Computed values

HSE predicts that ScAlTa₂O₈ (I4̄) has a calculated band-gap energy of 5.10 eV.
HSE predicts that ZnSe (Fm-3m) (at 8 GPa) has a calculated band-gap energy of 0.00 eV. Measurements on ZnSe (cubic, F-43m) at ambient pressure find a band gap of 2.8 eV.
DD-r2SCANH gives InS (Pnnm) (applied [010]–[001] shear of +4.5%) a calculated band-gap energy of 2.33 eV. When unstrained InS (β, orthorhombic, Pnnm) is measured, the band gap is 2.07 eV (indirect).
PBE0 predicts that KSbTe₂ (R3m) (same cell size and shape as RbSbTe₂) has a calculated band-gap energy of 1.67 eV.
LDA (VWN) predicts that SrAuAs (P-6m2) (+1.2% biaxial strain in the (0001) plane) has a calculated band-gap energy of 0.00 eV.
mBJ predicts that Ge3As2Sb (C2/m) (+3% biaxial strain in the (001) plane) has a calculated band-gap energy of 0.66 eV.
RS-DDH gives C₇H₁₁NO₅ (P1̄) (under uniaxial strain of +2% in the [010] direction, other dimensions fixed) a calculated band-gap energy of 5.59 eV.
PBEsol+DMFT predicts that SrMnNiSi₂ (C2) has a calculated band-gap energy of 0.00 eV.
B1WC predicts that C₁₀H₈BrSb₃O₂ (P2₁/m) has a calculated band-gap energy of 0.97 eV.
PBE0 predicts that As₄GeS₈ (F4̄3m) (at p = 1.5 GPa) has a calculated band-gap energy of 2.18 eV.
r2SCAN+D3(BJ) gives Nb₃Se₂ (I4/mmm) (biaxial ε∥ = +2%, (001) plane) a calculated band-gap energy of 0.00 eV.
WC predicts that Sr4Ti3O10 (I4/mmm) has a calculated band-gap energy of 1.78 eV. In the lab, Sr4Ti3O10 (I4/mmm) shows a band gap of 3.39 eV (film, 49.3 nm, in the basal plane, ellipsometry and reflectivity).